How well do first-principles methods describe BaPrSn2S6 (Pmc21)?

### Volume
| source | value | notes |
|---|---|---|
| experiment | 24.01 Å³/atom | 293 K, diffraction |
| r²SCAN | 24.62 Å³/atom | calculated |